DFT results

Mg5Cu3Sb5 (space group Imm2, #44), (010) facet | r²SCAN | work function φ: 4.5 eV
BaAl2 (space group P6/mmm, #191), (10-11) facet | GGA-PBE | work function φ: 3.1 eV
U2Co3Ge (space group P63/mmc, #194) | r²SCAN | average volume per atom: 15 Å^3/atom
Cu: the Cu(111) surface with 2 Si and 2 H added, structure 9da2ca | Our DFT code (PBEsol) | ΔE vs. initial structure: 0.45 eV
β-zirconium monosilicide, (001) facet | GGA-PBE | work function φ: 3.6 eV
SCBO (space group I4/mcm, #140) | r²SCAN | formation energy: -2.1 eV/atom
LiBiO2 (space group P-3m1, #164) | HSE | calculated band-gap energy: 2.1 eV
RaBa3O4 (space group I-43m, #217) | r²SCAN | formation energy: -2.7 eV/atom
SrHI (space group P4/nmm) | r2SCAN+U ΔSCF | Stokes shift of divalent europium: 0.42 eV
Pb3Cl2F4 (space group I4/mmm, #139) | LDA | magnetic moment: 0.0 μB per atom
NdIr3B2 (space group P6/mmm, #191) | r²SCAN | formation energy: -0.7 eV/atom
YNb6Sn6 (space group P6/mmm, #191) | r²SCAN | magnetic moment: 0.0 μB per atom
Ge: the Ge(001) surface with 3 O and 2 H added, structure a63769 | r²SCAN | ΔE vs. initial structure: -2.87 eV
ZnSnF6 (space group R-3) | HSE | average volume per atom: 15 Å^3/atom [experiment: volume 13.55 Å³/atom (diffraction)]
orthorhombic GeS (space group Pnma) | vdW-DF3-opt2 | crystallographic density D_x: 4.20 g cm⁻³ | decomposition energy ΔE_d (compound minus competing phases): -87 meV per atom [experiment: density 4.24 g/cm³ (single crystal, 298 K)]
Si: silicon with 2 Sn added and 3 Si removed, structure 17d378 | Our DFT code (PBEsol) | ΔE vs. initial structure: -0.53 eV
KLaZrO4 (space group P-421m, #113), (001) facet | r²SCAN | IP: 4.4 eV
potassium hexachlorotitanate (space group P-31m, #162) | r2SCAN+rVV10 | calculated min. direct gap: 2.56 eV
YCu5Sb (space group P4/nmm, #129) | the learned potential PET-MAD, at its own relaxed structure and not DFT's | MLIP-relaxed volume: 15.86 Å^3/atom | formation energy ΔE_f with structures relaxed and evaluated by a machine-learned interatomic potential: -0.281 eV/atom | formation energy with respect to competing phases, with relaxations and energies from the same ML interatomic potential: 120 meV per atom
Sr2MnIrSi2 (space group P-4m2) | r²SCAN | average volume per atom: 25 Å^3/atom
Zn3In2Se6 (space group R3, #146) | the study of doping limits (r2SCAN+rVV10, against HSE06's band edges) | n-type doping limit below the CBM: 0.22 eV | p-type pinning energy relative to the VBM: 0.72 eV
γ-gallium, (221) facet | r²SCAN | work function φ: 4.2 eV [experiment: Ga (Cmce): work function 4.2 eV]
NaPa4 (space group P4/nmm, #129), (001) facet | r²SCAN | surface formation energy: 0.2 J/m^2
CaNi2Zn3 (space group P6/mmm, #191) | r²SCAN | formation energy: -0.3 eV/atom
H3CO–Si(O)(O)–Si–Cl surface dimer at −0.5% strain | VASP (PBE, half hole) | Si(2p) core-electron binding energy shift at the right atom: 1.00 eV
c-BN:Be ([Be] = 10^18.8 cm⁻³, growth temperature 1700 °C, anion share 1) | HSE (25% exact exchange, 33% in cubic BN) | acceptor ionization energy: 0.251 eV
Pt3In2 (space group R-3m, #166) | r²SCAN | crystallographic density D_x: 14.31 g cm⁻³ | decomposition energy ΔE_d (compound minus competing phases): 11 meV per atom | cohesive energy per atom: 4.94 eV/atom | density of states at the Fermi energy: 0.29 per eV per atom
Ru(0001)-supported Rh3Ru | RPBE with the computational hydrogen electrode | overpotential for the oxygen reduction reaction: 1.35 V | hydrogen overvoltage: 0.21 V
TiPt (space group Cmcm, #63), (111) facet | GGA-PBE | surface formation energy: 1.6 J/m^2
C in Al36Ga12N48 at +1% strain | VASP (PBEsol, Makov-Payne) | depth of the thermodynamic transition level ε(+/−): 0.334 eV | U_eff: -0.238 eV | photoionisation energy: 1.85 eV
H3CO–Si(O)(O)–CH2–Si–H dimer under +1.5% strain | VASP (PBE, half hole) | oxygen 1s binding-energy shift ΔE_B: 0.80 eV | Si 2p core-level shift of the left atom: 3.25 eV
Mg2GaB3 (space group P-3m1, #164) | r²SCAN | average volume per atom: 12 Å^3/atom